compound & space group & case & method & remark & result & measured \\
\hline
zinc-blende BSb & - & - & GW (G₀W₀@PBE) & - & calculated minimum direct band gap 3.090 eV & - \\
In3GaTe2S2 & No. 156 & ε_biax = +1.5% in the (0001) plane & optB88-vdW & - & total energy per atom referenced to zero strain 3.080 meV atom⁻¹; ⟨σ∥⟩ (tension positive) 1.003 GPa & - \\
Mn2CdZnO4 (manganese cadmium zinc oxide) & No. 123 & - & DFT (LDA) & not the ground state & DOS within ~0.2 eV of EF 0.217 states/eV per atom; near-EF spin polarization 49.08 %; max. atomic spin moment ms 4.317 μB & - \\
NiCdO4 (nickel cadmium oxide) & No. 74 & - & DFT (LDA) & - & formation energy -0.71 eV/atom & - \\
ordered W0.5Mo0.5Te2 & - & ultrathin sheet & DFT (LDA) & doubtful: it includes the strain energy of another functional's geometry & formation energy -0.08 eV/atom & - \\
Ag3Pt intermetallic & No. 221 & ε_biax = +1.5% in the (001) plane & PW91 & - & volume per atom 17.2 Å³ per atom & - \\
ordered Pt2Ge0.5Si0.5 & No. 187 & - & MACE-MPA-0 (machine-learned potential) & without LO-TO splitting & highest-frequency Γ mode without LO–TO splitting 252 cm⁻¹ & - \\
CdS (cadmium sulfide) & No. 186 & - & DFT-r2SCAN & - & calculated minimum direct band gap 1.552 eV & CdS (zincblende, F-43m): band gap = 2.4 eV (300 K, direct) \\
LiCo6P4 & P-6m2 & - & SevenNet-0 (machine-learned potential) & - & formation energy -0.66 eV/atom & - \\
α-GeTe & R3m & -1.5% biaxial strain in the (11-20) plane & DFT-PBE & - & lowest optical phonon frequency at Γ (imaginary shown as negative) 80.58 cm⁻¹ & - \\
NaNbV2O8 (sodium niobium vanadium oxide) & No. 59 & - & PBE+U & - & volume per atom 13.4 Å³ per atom & - \\
NbPdSi2 & P21/m & at 6 GPa & DFT-PBEsol & - & DOS within ~0.2 eV of EF 0.388 states/eV per atom & - \\
Ti2CO & R-3m & -1% biaxial strain in the (11-20) plane & DFT-PBEsol & - & lattice parameter a 2.988 Å; cell parameter along the c axis 14.87 Å; density ρ 5.320 g cm⁻³; avg. NN distance rNN 2.093 Å; smallest first-neighbour distance of carbon 2.066 Å; maximum first-shell bond length around carbon 2.077 Å & - \\
SnSi3C2Ge2 & No. 35 & - & GFN1-xTB (tight binding) & - & Debye temperature from elastic constants 416.3 K & - \\
Ca2AlTaO6 (calcium aluminum tantalum oxide) & No. 123 & - & PBE0 & - & calculated band gap 3.76 eV & - \\
ordered Ta0.5Nb0.5N & No. 25 & at a pressure of 1.5 GPa & DFT-PBE & - & volume per atom 10.8 Å³ per atom & - \\
Sr3ZrOsO7 (strontium zirconium osmium oxide) & No. 107 & - & DFT-PBEsol & - & density ρ 6.579 g cm⁻³; avg. NN distance rNN 2.141 Å; lattice parameter a 4.000 Å; cell parameter along the c axis 20.70 Å; mean distance between the osmium site and the 6 closest atoms 2.004 Å & - \\
CoSnH3 (cobalt tin hydride) & No. 63 & at a pressure of 4 GPa & DFT (LDA) & - & volume per atom 8.8 Å³ per atom & - \\
Ga4Al4NP7 & No. 8 & - & PET-OMAD-S (machine-learned potential) & - & formation energy -0.45 eV/atom & - \\
BaBSiH & P3m1 & - & DFT-PBE & - & DOS within ~0.2 eV of EF 0.074 states/eV per atom & - \\
HfPdSi (hafnium palladium silicide) & No. 62 & - & DFT-PBE & - & volume per atom 16.3 Å³ per atom & volume = 16.05 Å³/atom (diffraction) \\
orthorhombic ZnSnN2 & Pna21 & - & DFT-PBE & - & density ρ 6.317 g cm⁻³; avg. NN distance rNN 2.074 Å; lattice parameter a 5.910 Å; b-axis lattice constant 6.811 Å; cell parameter along the c axis 5.541 Å; mean distance between the tin site and the 4 closest atoms 2.092 Å & ZnSnN2 (Pna21): a = 5.954 Å (film, synchrotron XRD, on the paper's own axes) \\
NbCr2RuCN & No. 6 & (001)-plane biaxial strain: +2%, cell clamped out of plane & DFT-PBE & - & avg. NN distance rNN 1.965 Å; smallest first-neighbour distance of chromium 1.823 Å; maximum first-shell bond length around chromium 1.980 Å & - \\
AgVP2 & R-3m & - & TPSS & - & average vF 3.231 10⁵ m/s & - \\
TlCl (thallium chloride) & No. 63 & (100)-plane biaxial strain: +1%, cell clamped out of plane & PET-OMat-S (machine-learned potential) & - & total energy per atom referenced to zero strain 0.512 meV atom⁻¹; ⟨σ∥⟩ (tension positive) 0.229 GPa & - \\
TaSiC2 & P3m1 & - & DFT-PBE & - & density ρ 7.825 g cm⁻³; avg. NN distance rNN 1.974 Å; lattice parameter a 3.224 Å; cell parameter along the c axis 16.48 Å; mean distance between the tantalum site and the 4 closest atoms 2.074 Å & - \\
ordered Ge0.5Si0.5O2 & No. 5 & (001)-plane biaxial strain: -3.6%, cell clamped out of plane & DFT-PBE & - & total energy per atom referenced to zero strain 9.749 meV atom⁻¹; ⟨σ∥⟩ (tension positive) -2.854 GPa & - \\
H2CdO2 & - & sheet, +1% biaxial strain in its plane & HSE06@PBE & - & calculated band gap 3.88 eV & - \\
NbWSi2 & Pmmm & at 3 GPa & DFT (LDA) & - & DOS within ~0.2 eV of EF 0.534 states/eV per atom; average vF 6.645 10⁵ m/s & - \\
ordered HfSe1.5S0.5 & - & ultrathin sheet, uniaxial ε = +1.6% along the shortest lattice translation & DFT-PBEsol & - & electron affinity 5.10 eV & - \\
Sr4N2O & No. 139 & - & DFT-PBE & - & volume per atom 22.0 Å³ per atom & - \\
BiSbSeTe2 & R3m & +2.4% uniaxial strain along [0001], other dimensions held & HSE06@PBE & - & calculated band gap 0.20 eV & - \\